DFT results

[r²SCAN] HfNiGe [F-43m]: computed widest DOS gap near the Fermi level EF = 0.709 eV, computed HOMO-LUMO energy gap ΔEHL = 0.709 eV
[r²SCAN+SOC] KTlS [P21/m], neutral K-on-Tl antisite, 36-atom cell: computed widest DOS gap near the Fermi level EF = 1.799 eV, computed HOMO-LUMO energy gap ΔEHL = 1.799 eV
[r²SCAN] delafossite AgAlO2 [R-3m, #166], Ge_Ag defect, Ge doping level: 14.3%: computed widest DOS gap near the Fermi level EF = 1.021 eV, computed HOMO-LUMO energy gap ΔEHL = 0.000 eV [measured: undoped AgAlO2 (3-layer polytype, R-3m): band gap 3.2 eV (powder, diffuse reflectance)]
[PBE0] RbMnI3 [P6_3/mmc, #194], Cu_Mn defect, 1-in-6 replacement: computed widest DOS gap near the Fermi level EF = 2.820 eV, net μ_spin per cell = 4 μ_B, maximum local spin moment = 4.523 μ_B
[r²SCAN+D3(BJ)] wurtzite-stannite Cu2ZnGeS4 [Pmn21], Sn substituting for Ge, 1 in 4: computed widest DOS gap near the Fermi level EF = 0.831 eV, computed HOMO-LUMO energy gap ΔEHL = 0.831 eV [measured: undoped Cu2ZnGeS4 (orthorhombic, Pmn21): band gap 2.1 eV]
[HSE] HfSn2S6, atomically thin sheet: computed widest DOS gap near the Fermi level EF = 2.003 eV, computed HOMO-LUMO energy gap ΔEHL = 2.003 eV
[HSE] rhombohedral LaAlO3, P_Al defect, P doping level: 25%: computed widest DOS gap near the Fermi level EF = 3.755 eV, computed HOMO-LUMO energy gap ΔEHL = 3.755 eV [measured: undoped LaAlO3 (perovskite, R-3c): band gap 5.6 eV]
[HSE] Rb2MnHgCl6 [R-3], neutral Rb vacancy, 30-atom cell (remark: not the ground state): computed widest DOS gap near the Fermi level EF = 1.360 eV, computed HOMO-LUMO energy gap ΔEHL = 0.000 eV, net μ_spin per cell = 14 μ_B, maximum local spin moment = 4.476 μ_B
[HSE] Y3Sc4N7 [I4mm, #107], Zr_Sc defect (site 1 of 4), Zr doping level: 12.5%: computed widest DOS gap near the Fermi level EF = 0.347 eV, computed HOMO-LUMO energy gap ΔEHL = 0.000 eV
[HSE03] CdTe, Si_Te defect, Si doping level: 6.25%: computed widest DOS gap near the Fermi level EF = 0.807 eV, net μ_spin per cell = 2 μ_B, maximum local spin moment = 0.278 μ_B [measured: undoped CdTe (cubic, F-43m): band gap 1.45 eV]
[HSE] Al2TaNbO8 [C2, #5]: computed widest DOS gap near the Fermi level EF = 4.387 eV, computed HOMO-LUMO energy gap ΔEHL = 4.387 eV
[HSE] Lu2Ti2O7 [C2/m]: computed widest DOS gap near the Fermi level EF = 5.610 eV, computed HOMO-LUMO energy gap ΔEHL = 5.610 eV